Calculated properties

Crystal; Symmetry; System; Method; Result; measured
CdZnGe2Bi4; I-4; -; PBEsol+D3(BJ); density of states within about 0.2 eV of the Fermi level 0.132 states/eV per atom; -
TiMo2V; F-43m; -; r2SCAN; "density of states within about 0.2 eV of the Fermi level 1.278 states/eV per atom; mean Fermi velocity 4.433 10⁵ m/s; Drude plasma energy (mean over directions) 7.234 eV; resistivity times mean free path, ρλ (mean over directions) 4.893 10⁻¹⁶ Ω m²"; -
FeAl; Pm-3m; -; PBEsol; "density of states within about 0.2 eV of the Fermi level 1.109 states/eV per atom; mean Fermi velocity 3.155 10⁵ m/s; spin polarisation near the Fermi level -72.11 %; largest spin moment on one atom 0.734 μB"; ordered moment = 0 μB (for Fe)
RhCu2In; P4/mmm, #123; -1.2% axial strain in the [001] direction; TM; "density of states within about 0.2 eV of the Fermi level 0.271 states/eV per atom; mean Fermi velocity 6.320 10⁵ m/s; energy relative to the unstrained cell 0.946 meV/atom; uniaxial stress, positive in tension -1.495 GPa"; -
V4ZnGeC2; P-6m2; -; HSE06; density of states within about 0.2 eV of the Fermi level 0.417 states/eV per atom; -
La3FeSb; P4mm, #99; -; optB88-vdW; density of states within about 0.2 eV of the Fermi level 0.855 states/eV per atom; -
PtTe5; Cmmm, #65; 1.5 GPa; r2SCAN; density of states within about 0.2 eV of the Fermi level 0.310 states/eV per atom; -
CaAgCuSi2; I-4m2, #119; 3 GPa; HSE06; density of states within about 0.2 eV of the Fermi level 0.243 states/eV per atom; -
nickel monoboride; I41/amd, #141; -; r2SCAN+SOC; density of states within about 0.2 eV of the Fermi level 0.550 states/eV per atom; -
AgSb2; P-3m1, #164; using the CdSb2 cell parameters; r2SCAN; "density of states within about 0.2 eV of the Fermi level 0.437 states/eV per atom; mean Fermi velocity 8.209 10⁵ m/s; Drude plasma energy (mean over directions) 6.084 eV; Drude plasma energy (in the basal plane) 6.338 eV; Drude plasma energy (along c) 5.541 eV; resistivity times mean free path, ρλ (mean over directions) 13.35 10⁻¹⁶ Ω m²"; -
Ba2Rh2Zn; R-3m; -0.8% biaxial strain in the (0001) plane; HSE06; "density of states within about 0.2 eV of the Fermi level 0.423 states/eV per atom; energy relative to the unstrained cell 1.694 meV/atom; mean in-plane stress, positive in tension -1.095 GPa"; -
Ba2Ag3P; Pmm2, #25; -; MS0; density of states within about 0.2 eV of the Fermi level 0.396 states/eV per atom; -
Hf2PdN; P63/mmc, #194; -; HISS; density of states within about 0.2 eV of the Fermi level 0.475 states/eV per atom; -
In2Ga2NSb3; P3m1, #156; -; r2SCAN; density of states within about 0.2 eV of the Fermi level 0.240 states/eV per atom; -
TaMo2C; P63/mmc, #194; -; SCAN; density of states within about 0.2 eV of the Fermi level 0.711 states/eV per atom; -
TiO; P-62m; -; LDA; density of states within about 0.2 eV of the Fermi level 0.152 states/eV per atom; -